## monoclinic Ge2BiSb3Te8 in Pm, monoclinic, neutral Ge self-interstitial (Ge_i), 28-atom simulation cell
MS2 results
calculated energy of the lowest unoccupied state relative to the highest occupied state: 0.000 eV

## 4H-NbSe2 in P-6m2, sheet, 1 layer
PBE+D3(BJ) results
density of states within about 0.2 eV of the Fermi energy: 0.886 states/eV per atom

## Ga2O3 in R-3
DFT (PBE) results
atomic volume: 10.6 A^3/atom
observed: Ga2O3 (C2/m): volume = 10.44 Å³/atom (273 K, diffraction)

## monoclinic MoWS2Se2 in Cm, monoclinic
r2SCAN+D3(BJ) results
mean interlayer distance: 6.318 angstrom

## cubic lithium hydride (LiH) in Fm-3m, cubic
vdW-DF-cx results
atomic volume: 8.3 A^3/atom
observed: volume = 8.16 Å³/atom (diffraction)

## trigonal Ga2NAs in P3m1, trigonal, (11-20) surface, 7.3 Å thick layer
RPBE results
VBM depth below vacuum: 4.90 eV

## trigonal PtSeTe in P3m1, trigonal
DFT (r2SCAN) results
remark: doubtful
density of states within about 0.4 eV of the Fermi energy: 0.260 states/eV per atom

## orthorhombic PdPtGe2 in Pmn21, orthorhombic, (100) surface, 5.5 Å thick layer
DFT (PBEsol) results
average nearest-neighbor distance: 2.457 angstrom
slab thickness d between the centres of the outermost atoms: 3.609 angstrom
shortest nearest-neighbor distance: 2.439 angstrom